Simulation summary

compound	space group	system	theory	remark	result	lab value
Ag3Pd	I4/mmm	-	r²SCAN	without LO-TO splitting	maximum zone-center phonon frequency (no LO-TO splitting) 181 cm-1	-
AgVZn2	P4/mmm	-	HISS+SOC	-	volume per atom 14.8 Å³ per atom	-
IO2SbSn	I4mm	-	GGA-PBEsol	-	enthalpy of formation -1.19 eV/atom	-
CoRh4	I4/m	-	MACE-MPA-0 (machine-learned potential)	-	incompressibility 266 GPa	-
BaFGeSc	P4/nmm	-	r2SCAN+D3(BJ)	-	min. optical phonon freq. at Γ (imag. as negative) 55.62 cm-1	-
SSeZn2	P-4m2	under biaxial strain of +0.8% in the (001) plane	DD-RSH-CAM	-	theoretical band gap E_g 3.41 eV	-
VPtO4	I41md	-	r²SCAN	not the ground state; doubtful	electron effective mass m* 2.31 m0	-
Cs3MoNaO8W	P3m1	under biaxial strain of -0.5% in the (0001) plane	GGA-PBEsol	-	volume per atom 20.0 Å³ per atom	-
3R-MoS2	R3m	-	SevenNet-0+D3(BJ) (machine-learned potential)	-	min. optical phonon freq. at Γ (imag. as negative) 232.7 cm-1	-
Au4BaPt	Cmmm	-	SCAN+rVV10	-	theoretical band gap E_g 0.00 eV	-
CsKSSe	P3m1	-	PET-MAD-S 1.6 (machine-learned potential)	-	Voigt–Reuss–Hill shear modulus 8.71 GPa; Young's modulus (Voigt–Reuss–Hill average) 22.14 GPa; elastic constant C11 29.37 GPa; elastic constant C12 15.25 GPa; elastic constant C13 8.94 GPa; elastic constant C33 23.04 GPa	-
Hg2Mg3S6Zn	P3m1	-	GGA-PBEsol	-	harmonic mean of the directional hole effective masses 0.314 m0; Voigt–Reuss–Hill shear modulus 18.19 GPa; Young's modulus (Voigt–Reuss–Hill average) 49.61 GPa; elastic constant C11 89.47 GPa; elastic constant C12 47.13 GPa	-
stannite Cu2GeHgS4	-	under biaxial strain of -1% in the (110) plane	r²SCAN	-	lattice parameter along the a axis 5.502 Å; c-axis length 10.39 Å; density 5.582 g/cc; average nearest-neighbor distance ⟨d_NN⟩ 2.296 Å; minimum first-shell coordination distance d_min of Hg 2.557 Å; maximum distance from Hg to its first-shell neighbors 2.562 Å	unstrained Cu2GeHgS4 (I-42m): a = 5.487, c = 10.542 Å (diffraction); unstrained Cu2GeHgS4 (low-temperature tetragonal, I-42m): density 5.5339 g/cm³ (calculated from X-ray cell)
BiCl6Cs2Li	Fm-3m	-	GGA-PBEsol	-	enthalpy of formation -1.66 eV/atom	-
BrClO2Sr2Zn	I4mm	-	r2SCAN+D3(BJ)-ATM	-	enthalpy of formation -2.55 eV/atom	-
Al2AsGa2P3	Fmm2	-	HISS	-	highest Gamma-point phonon wavenumber of the calculated cell 450.7 cm-1	-